First-principles data

compound; space group; system; theory; result; measured
B6NP4As; P3m1; at 10 GPa; HSE06; computed band gap 1.08 eV; -
BN; F-43m; -2% biaxial strain in the (111) plane; GFN1-xTB (tight binding); volume 5.7 Å³ per atom; unstrained BN (F-43m): volume = 5.91 Å³/atom (diffraction)
NbIrCo2; Amm2; [010] axis strained uniaxially by -2%; PBEsol; computed band gap 0.00 eV; -
Zr2TiS4Se2; P3m1; +3% [11-20] uniaxial strain, lateral dimensions fixed; HSE06+D3; "mean distance to the nearest neighbour 2.536 Å; shortest distance from Se to its first shell of neighbours 2.658 Å; longest distance from Se to its first shell of neighbours 2.686 Å"; -